Calculated properties

compound & symmetry & case & functional & remark & highest Γ-point phonon frequency [cm^-1] & experiment \\
\hline
YHfB₄ & P6/mmm, hexagonal & - & HSE12 & without LO-TO splitting & 796 & - \\
Li₂Ca₂BrCl₅ & P1, triclinic & - & HSEsol & without LO-TO splitting & 291 & - \\
In₃Al₂Sb₂As₃ & R3m, rhombohedral & [11̄00] axis strained uniaxially by +1% & r²SCAN & without LO-TO splitting & 357 & - \\
Ba₂LaTaO₆ & R3̄, rhombohedral & - & r²SCAN & without LO-TO splitting & 785 & - \\
Ga₃BP₃Sb & Amm2, orthorhombic & - & r²SCAN & without LO-TO splitting & 507 & - \\
Ru₂NiAl₃ & P3̄m1, trigonal & under biaxial strain of +4.5% in the (0001) plane & SevenNet-0 (machine-learned potential) & without LO-TO splitting & 300 & - \\
GdSnN & P4/nmm, tetragonal & - & r²SCAN & without LO-TO splitting & 525 & - \\
CsAlSi & P6₃/mmc, hexagonal & - & PBEsol & without LO-TO splitting & 435 & - \\
CaPt2B2C & I4/mmm & - & PBEsol & without LO-TO splitting & 1363 & - \\
Mg₃Ga₂O₆ & R3m, rhombohedral & - & MACE-MPA-0 (machine-learned potential) & without LO-TO splitting & 615 & - \\
SrGeP₂O₈ & C2/m, monoclinic & [010] axis strained uniaxially by +1% & PBEsol & without LO-TO splitting & 1176 & - \\
sulfur dioxide & P1, triclinic & - & HSE06+D3 & without LO-TO splitting & 1347 & SO2 (Aea2): highest zone-centre phonon = 1322 cm⁻¹ (infrared absorption) \\